Simulation summary

Co2Cu2FePt4 in #8
functional: BEEF-vdW
theoretical VBM–CBM gap: 0.00 eV

CoNi3Pt12 in #123, using the CoPt12Pd3 cell parameters
functional: DFT-PBEsol
theoretical VBM–CBM gap: 0.00 eV

B2 CoFe, uniaxial ε_[001] = +1.6%, ε⊥ = 0
functional: WC
theoretical VBM–CBM gap: 0.00 eV
measured: unstrained CoFe (phase not stated): band gap 0 eV (metallic, no gap)

Al4CoLa in #63
functional: PET-OMat-S (machine-learned potential)
volume per atom: 18.6 Å^3/atom
measured: Al4CoLa (Pmma): volume 18.40 Å³/atom (diffraction)

C3Ga2Nb5 in #166, using the V5Ga2C3 cell parameters
functional: DFT-r2SCAN
theoretical VBM–CBM gap: 0.00 eV

Al3Ga5Se7Te in #156, biaxially strained by -2.25% in the (0001) plane
functional: HSE06+D3
perpendicular strain ε⊥ along the (0001) normal: 1.571 %

GeSn in #12, biaxially strained by -1.6% in the (001) plane
functional: DFT-r2SCAN
volume per atom: 28.1 Å^3/atom

Bi4Sc5Te in #71
functional: PET-MAD-S 1.6 (machine-learned potential)
volume per atom: 27.0 Å^3/atom